Simulation summary

trigonal RuRhCo [P3m1] by GGA-PBEsol → density of states within about 0.4 eV of the Fermi level 1.292 states/eV per atom, spin polarisation near the Fermi level -8.18 %, largest spin moment on one atom 1.433 μB
rhombohedral Ni3S2 [R32] by r2SCAN+rVV10 → calculated band gap 0.00 eV [measured: band gap = 0 eV (a metal, no gap)]
inverse perovskite Ba3SiO(001) surface, d_slab = 14.8 Å by r2SCAN+rVV10 → electron affinity 1.50 eV
tetragonal Co3Cu4 [I4mm] by GGA-PBEsol → density of states within about 0.2 eV of the Fermi level 0.878 states/eV per atom, spin polarisation near the Fermi level -62.28 %, largest spin moment on one atom 1.637 μB
Mn2AuN [R-3m], (11-20) surface, 5.7 Å film by HISS (remark: doubtful: this k-mesh is coarse for a metal) → work function 3.96 eV
trigonal InSb4Te7 [P-3m1] by HSE06+D3(BJ) → density of states within about 0.4 eV of the Fermi level 0.204 states/eV per atom
monoclinic ordered In0.6Ga0.4P0.4As0.6(010) surface [Cm], d_slab = 4.1 Å by GGA-PBEsol → ionization potential 5.26 eV
monoclinic Ga7NP3As3 [Cm], Sb-on-P substitution (site 2 of 3), 1-in-9 replacement by PBE0 (remark: doubtful: the cells may differ in a second way, such as a distortion that only some of them made, so their differences needn't come from the stated change) → calculated widest gap near the Fermi level 1.504 eV, calculated gap between filled and empty levels 1.504 eV